| Formula | Method | Cell volume per atom [Å³/atom] | experiment |
|---|---|---|---|
| 3R-tantalum disulfide | optPBE-vdW | 20 | TaS2 (Fmm2): volume = 35.06 Å³/atom (diffraction) |